Simulation summary

We ran HSE06 hybrid DFT on Bi substituting for Mn (8-fold site) in La3Mn2Sb3O14 [R-3m] (1 in 4) (remark: doubtful: the moment doesn't fit the electron count, so bands are partly filled on this k-mesh) and found that its computed widest gap near the Fermi level is 1.887 eV, its computed gap between filled and empty levels is 0.000 eV, its net spin moment of the cell is 14.5 μB and its largest spin moment on one atom is 4.586 μB.
When the (100) surface of NiSb2O6 [P42/mnm] (4.7 Å film) is calculated with HSE06 hybrid DFT, the computed band gap is 2.8 eV. In experiments on NiSb2O6 (tetragonal trirutile, P42/mnm), the band gap is 3.2 eV (powder, nanostructure, UV-vis absorption).
When ordered Ta₂CSe₀.₅S₁.₅ [Pm, monoclinic] is calculated with r²SCAN+D3(BJ), the density is 9.440 g/cm³, the mean distance to the nearest neighbour is 2.339 Å, the lattice constant a is 5.690 Å, the lattice constant b is 3.281 Å, the lattice constant c is 8.902 Å and the β of the conventional cell is 102.4 °.
We ran rev-vdW-DF2 on the (001) surface of PbTe2 [Pnnm] (4.7 Å film) and found that its ionization potential is 4.7 eV.
When the (100) surface of Co₂PtW [I4̄m2, tetragonal] (5.5 Å thick film) is calculated with r²SCAN+rVV10, the density of states within about 0.2 eV of the Fermi level is 0.804 states/eV per atom, the spin polarisation near the Fermi level is -21.10 % and the largest spin moment on one atom is 1.958 μB.
We ran DFT-LDA on a neutral cadmium-site vacancy (site 1 of 8) in ordered CdS₀.₃₇₅Se₀.₆₂₅ [P3m1, trigonal] (cell size N_atoms = 48) (remark: doubtful: the moment doesn't fit the electron count, so bands are partly filled on this k-mesh) and found that its net spin moment of the cell is 0.556 μB and its largest spin moment on one atom is 0.140 μB.
We ran DFT (PBEsol) on the (100) surface of CoMn₂Ni [I4̄m2, tetragonal] (5.2 Å thick film) (remark: doubtful) and found that its surface energy is 3.0 J/m².
When Ca8N4Se [I-4m2] is calculated with HSE06 hybrid DFT, the computed widest gap near the Fermi level is 1.305 eV and the computed gap between filled and empty levels is 1.305 eV.
We ran r2SCAN meta-GGA on titanium on the tungsten site in N₃Ta₂W [P3, trigonal] (1 of 6 replaced) and found that its lattice constant a is 5.170 Å, its lattice constant c is 2.888 Å, its mean distance from the doped site to its 6 nearest neighbours is 2.150 Å and its change in volume per atom is -0.429 %.
We ran optB88-vdW on the (101̄0) surface of Al₂Sc [P6₃/mmc, hexagonal] (9.2 Å thick film) (remark: doubtful: it includes the strain energy of another functional's geometry) and found that its surface energy is 1.4 J/m².
When germanium on the titanium site in LiNbO3-type MgO₃Ti (1 of 8 replaced) is calculated with HSE06 hybrid DFT, the computed widest gap near the Fermi level is 4.993 eV and the computed gap between filled and empty levels is 4.993 eV. When undoped MgO3Ti (R-3) is measured, the band gap is 3.7 eV (298 K).
When a neutral bismuth-site vacancy in Bi₂Cl₂MgMnS₄ [C2/m, monoclinic] (30-atom supercell, elemental reference states) is calculated with r²SCAN+rVV10 (remark: not the ground state), the formation energy is 2.8 eV.
When a neutral lanthanum-site vacancy in HfLaNO₂ [I2₁2₁2₁, orthorhombic] (cell size N_atoms = 30) is calculated with DFT (PBEsol), the net spin moment of the cell is 3 μB and the largest spin moment on one atom is 0.369 μB.
When Ti substituting for Cd in wurtzite CdSe [P63mc] (5.56% Ti) is calculated with HSE06 hybrid DFT (remark: doubtful), the net spin moment of the cell is 2 μB.
We ran r2SCAN meta-GGA on OsRh₈Ru [P2/m, monoclinic] and found that its density is 13.48 g/cm³, its mean distance to the nearest neighbour is 2.668 Å, its lattice constant a is 4.651 Å, its lattice constant b is 2.685 Å, its lattice constant c is 11.10 Å and its β of the conventional cell is 98.05 °.
We ran r²SCAN+SOC on the (100) surface of Ir₂LaZr₂ [I4/mmm, tetragonal] (4.5 Å thick film) and found that its work function is 3.3 eV.